DFT results

Crystal & Symmetry & Case & observed & Theory & Remark & Result \\
\hline
wurtzite GaN & #186 & (11$\bar{2}$0) in-plane biaxial strain of +2.4% & unstrained GaN (P63mc): volume = 11.52 Å³/atom (diffraction) & PET-OMat-S (machine-learned potential) & - & atomic volume 12.2 Å³/atom \\
tetragonal BaFe2As2 & I4/mmm & +2% uniaxial strain along [110] & unstrained BaFe2As2 (I4/mmm): a = 3.963 Å & PBE & doubtful & cell length a 4.003 Å; unit cell dimension c 12.44 Å; ρ$_{calc}$ 6.649 g/cm³; mean nearest-neighbour (NN) spacing 2.541 Å; shortest bond length from As to its first coordination sphere 2.326 Å; maximum distance from As to its first-shell neighbors 2.326 Å \\
PdCo$_{2}$Fe & #99 & - & - & PBE & - & cell length a 2.636 Å; unit cell dimension c 7.120 Å; ρ$_{calc}$ 9.401 g/cm³; mean nearest-neighbour (NN) spacing 2.503 Å \\
NiPSe$_{3}$ & #146 & (0001) in-plane biaxial strain of +1.5% & - & r²SCAN+rVV10 & - & cell length a 6.232 Å; unit cell dimension c 19.50 Å; ρ$_{calc}$ 4.960 g/cm³; mean nearest-neighbour (NN) spacing 2.280 Å; shortest bond length from Ni to its first coordination sphere 2.574 Å; maximum distance from Ni to its first-shell neighbors 2.575 Å \\
Ga$_{2}$Li$_{2}$SSe$_{3}$ & #156 & - & - & optB88-vdW & - & atomic volume 21.1 Å³/atom \\
HfSi5N8 & I-4 & - & - & PET-MAD-S 1.6 (machine-learned potential) & without LO-TO splitting & highest optical phonon frequency at Γ 985 cm^-1 \\
B$_{6}$P & #166 & pressurized to 4.5 GPa & B6P (R-3m) at ambient pressure: density = 2.6 g/cm³ (crystal or theoretical maximum density); B6P (rhombohedral, R-3m) at ambient pressure: a = 5.984, c = 11.85 Å (hexagonal axes) & PBE & - & cell length a 5.953 Å; unit cell dimension c 11.75 Å; ρ$_{calc}$ 2.647 g/cm³; mean nearest-neighbour (NN) spacing 1.755 Å; shortest bond length from B to its first coordination sphere 1.724 Å; maximum distance from B to its first-shell neighbors 1.902 Å \\
NiCo$_{5}$Fe$_{2}$ & #123 & +2% uniaxial strain parallel to [001] & - & PW91 & - & near-Fermi-level density of states (DOS, window half-width ≈ 0.2 eV) 1.114 states/eV per atom; DOS spin polarization near E$_{F}$ -64.12 %; largest atomic spin magnetic moment 2.413 Bohr magnetons \\
Ni4Al3In & Im-3m & - & - & PBEsol & - & ρ$_{calc}$ 7.084 g/cm³; mean nearest-neighbour (NN) spacing 2.540 Å; cell length a 5.866 Å; average nearest-neighbor distance at the 8-coordinate In site 2.540 Å \\
TiVO4 & I-4m2 & +2.25% biaxial strain in the (110) plane & - & PET-OMat-S (machine-learned potential) & - & atomic volume 11.8 Å³/atom \\
RhSn & P213 & +1% uniaxial strain along [110], other dimensions held & - & r²SCAN & - & E(ε) − E(0) 1.135 meV atom⁻¹; applied uniaxial stress (σ > 0 for tension) 2.342 GPa \\
PtCo$_{6}$Fe & #123 & - & - & PET-OMat-S (machine-learned potential) & without LO-TO splitting & highest optical phonon frequency at Γ 249 cm^-1 \\
polar orthorhombic ZrO$_{2}$ & - & - & a = 5.26, b = 5.068, c = 5.077 Å (diffraction, on the paper's own axes); ZrO2 (phase not stated): density = 6000 kg/m³ (engineering ceramic) & PBEsol & - & ρ$_{calc}$ 6.070 g/cm³; mean nearest-neighbour (NN) spacing 2.068 Å; cell length a 5.258 Å; unit-cell parameter b 5.054 Å; unit cell dimension c 5.074 Å; minimum nearest-neighbour distance for Zr 2.037 Å \\
Sn$_{5}$C$_{3}$Ge$_{2}$ & #160 & - & - & PBE & doubtful & near-Fermi-level density of states (DOS, window half-width ≈ 0.2 eV) 0.336 states/eV per atom \\
SnTiSe$_{4}$ & - & free-standing 2D crystal & - & vdW-DF2 & doubtful & near-Fermi-level density of states (DOS, window half-width ≈ 0.2 eV) 0.221 states/eV per atom \\
cubic AlAs & - & +6.75% shear deformation between [110] and [001] & unstrained AlAs (zincblende, F-43m): electronic permittivity = 8.18 & PBEsol & - & lowest q = 0 optical phonon frequency ν$_{opt}$ (minus sign if imaginary) 344.8 cm^-1; ε$_{∞}$ (isotropic average) 9.710 \\
B1 LiCl & - & +1% uniaxial strain parallel to [111] & LiCl (Fm-3m): highest zone-centre phonon = 201 cm⁻¹ (film, far-infrared transmission) & PET-MAD-S 1.6 (machine-learned potential) & without LO-TO splitting & highest optical phonon frequency at Γ 187 cm^-1 \\
Al$_{5}$GaIn$_{2}$N$_{8}$ & #156 & (0001) in-plane biaxial strain of +1.6% & - & PBE & - & m$_{h}$* (harmonic average over directions) 0.806 m_0; E(ε) − E(0) 6.414 meV atom⁻¹; avg. in-plane stress (+ = tension) 5.311 GPa \\
Hf$_{3}$C$_{2}$ & #194 & pressurized to 8 GPa & - & PBEsol & - & cell length a 3.212 Å; unit cell dimension c 15.96 Å; ρ$_{calc}$ 13.03 g/cm³; mean nearest-neighbour (NN) spacing 2.210 Å; average distance from the Hf site to its first coordination shell 2.245 Å \\
NiPd$_{2}$Ge$_{2}$Si & #115 & - & - & PBE & doubtful: it includes the strain energy of another functional's geometry & ΔH$_{f}$ -0.26 eV per atom \\
Sc$_{2}$YN$_{3}$ & #139 & - & - & PBE & - & atomic volume 12.7 Å³/atom \\
Ge$_{2}$Bi$_{2}$Te$_{5}$ & #8 & -1% uniaxial strain parallel to [010] & - & PBEsol & - & E(ε) − E(0) 1.310 meV atom⁻¹; applied uniaxial stress (σ > 0 for tension) -1.297 GPa \\
Ti$_{2}$SrBaO$_{6}$ & #38 & (001) in-plane biaxial strain of -1.2% & - & SevenNet-l3i5+D3(BJ) (machine-learned potential) & - & atomic volume 12.3 Å³/atom \\
NiO$_{8}$ICl & #146 & - & - & LDA & - & atomic volume 12.9 Å³/atom \\
SnGe$_{2}$SiO$_{8}$ & #12 & - & - & rigid-ion Morse (force field) & - & shear modulus (VRH average) 143.3 GPa; polycrystalline Young's modulus (Hill) 364.7 GPa \\
Al$_{3}$Ga$_{2}$NP$_{4}$ & #8 & (100) in-plane biaxial strain of -1% & - & PBEsol & - & atomic volume 17.7 Å³/atom \\
AlGa$_{3}$Zn$_{2}$O$_{8}$ & #166 & - & - & MACE-MPA-0 (machine-learned potential) & - & ΔH$_{f}$ -2.14 eV per atom \\
MgBaTe$_{2}$O$_{7}$ & #40 & - & - & HSE06@PBE & - & calculated band gap 3.81 eV \\
Ni$_{2}$Pt$_{2}$GeSi$_{3}$ & #6 & - & - & PET-OMat-S (machine-learned potential) & without LO-TO splitting & highest optical phonon frequency at Γ 381 cm^-1 \\
PbSnNi$_{3}$S$_{2}$ & #166 & +3% biaxial (0001) strain at constant perpendicular cell length & - & LDA & - & near-Fermi-level density of states (DOS, window half-width ≈ 0.2 eV) 0.486 states/eV per atom \\
Pt2Hg2O7 & Fd-3m & - & - & MACE-MPA-0 (machine-learned potential) & - & ΔH$_{f}$ -0.56 eV per atom \\
GaSc$_{6}$YN$_{8}$ & #6 & - & - & LDA & - & atomic volume 11.2 Å³/atom \\